[DFT (PBEsol)] MgZn2Se2Te [Imm2]: softest optical mode frequency at q = 0 (negative if unstable) = 51.46 cm-1
[DFT (PBEsol)] ZrRuSn [#189]: softest optical mode frequency at q = 0 (negative if unstable) = 84.10 cm-1
[DFT (r2SCAN)] α-tin(II) sulfide [#62]: softest optical mode frequency at q = 0 (negative if unstable) = 39.14 cm-1, directionally averaged lattice thermal conductivity κ_L at room temperature = 2.704 W/mK, direction-averaged lattice contribution to the thermal conductivity at room temperature with every element isotopically pure = 2.780 W/mK; vs measured: thermal conductivity = 1.23 W/(m K) (polycrystal, 295 K, less the electrons' part, laser flash)
[hybrid DFT (HSE06)] FeNi3Al4 [P4/mmm]: softest optical mode frequency at q = 0 (negative if unstable) = 126.0 cm-1
[r2SCAN+D3(BJ)] sulphur (S) [#67]: softest optical mode frequency at q = 0 (negative if unstable) = 65.66 cm-1
[MACE-MPA-0 (machine-learned potential)] Mo3Rh2Ni [#187]: softest optical mode frequency at q = 0 (negative if unstable) = 60.42 cm-1
[DFT (r2SCAN)] delafossite LaCuO2 [#166], under uniaxial strain of +2% in the [11-20] direction: softest optical mode frequency at q = 0 (negative if unstable) = 112.7 cm-1
[DFT (PBEsol)] NaAgS [#129]: softest optical mode frequency at q = 0 (negative if unstable) = 31.45 cm-1
[PET-OMat-S (machine-learned potential)] CdHgZn2Te4 [Cm], +2% uniaxial strain along [100], other dimensions held: softest optical mode frequency at q = 0 (negative if unstable) = 26.33 cm-1
[DFT (PBEsol)] hexagonal tungsten silicide: softest optical mode frequency at q = 0 (negative if unstable) = 155.0 cm-1
[DFT (PBEsol)] Ga5N3As2 [#160]: softest optical mode frequency at q = 0 (negative if unstable) = 43.44 cm-1
[DFT-LDA] TeAsF [#156]: softest optical mode frequency at q = 0 (negative if unstable) = 73.31 cm-1
[DFT (PBEsol)] ordered CaS0.25Se0.75 [#123]: softest optical mode frequency at q = 0 (negative if unstable) = 63.33 cm-1, directionally averaged lattice thermal conductivity κ_L at room temperature = 11.24 W/mK, phonon thermal conductivity κ_ph in the plane normal to c at room temperature = 12.64 W/mK, c-axis component of the lattice thermal conductivity tensor at room temperature = 8.445 W/mK, direction-averaged lattice contribution to the thermal conductivity at room temperature with every element isotopically pure = 11.91 W/mK
[MEAM (force field)] WNi4 [#87], under uniaxial strain of -1.2% in the [110] direction: softest optical mode frequency at q = 0 (negative if unstable) = 190.8 cm-1
[DFT (PBEsol)] ScTiN2 [R-3m]: softest optical mode frequency at q = 0 (negative if unstable) = 228.8 cm-1, phonon resistivity ρ_ph perpendicular to c at room temperature = 13.53 μΩ-cm, phonon-limited resistivity along the c axis at room temperature = 12.44 μΩ-cm, λ_ep = 0.424, mean free path l_e of conduction electrons at room temperature = 7.700 nm
[DFT (PBEsol)] Al2SnSe [#122], +1% (110) biaxial strain: softest optical mode frequency at q = 0 (negative if unstable) = 61.35 cm-1
[GFN1-xTB (tight binding)] ordered Ga0.75Al0.25N [#121], under uniaxial strain of -4.5% in the [001] direction: softest optical mode frequency at q = 0 (negative if unstable) = 126.3 cm-1
[DFT (PBEsol)] ScGa2 [#63]: softest optical mode frequency at q = 0 (negative if unstable) = 59.12 cm-1
[DFT (PBEsol)] AlTaGe [#129]: softest optical mode frequency at q = 0 (negative if unstable) = 94.47 cm-1
[PET-OMat-S (machine-learned potential)] NbIr2Cu [#123]: softest optical mode frequency at q = 0 (negative if unstable) = 93.41 cm-1
[DFT (PBEsol)] Ti2Pd3 [#12]: softest optical mode frequency at q = 0 (negative if unstable) = 121.1 cm-1
[BEEF-vdW] CdI2-type silicon(IV) sulfide, uniaxial strain ∥ [11-20]: +1%, transverse dimensions constant: softest optical mode frequency at q = 0 (negative if unstable) = 223.3 cm-1
[DFT (r2SCAN)] LuLi2GaS4 [#82]: softest optical mode frequency at q = 0 (negative if unstable) = 91.61 cm-1, mean electronic dielectric constant ε_∞ = 4.261, static refractive index n(0) averaged over directions = 2.064, linear birefringence (e-ray index minus o-ray index) = 0.051
[DFT (PBEsol)] TiNbCu4Al2 [#25]: softest optical mode frequency at q = 0 (negative if unstable) = 113.5 cm-1, λ_ep = 0.342, mean free path l_e of conduction electrons at room temperature = 3.655 nm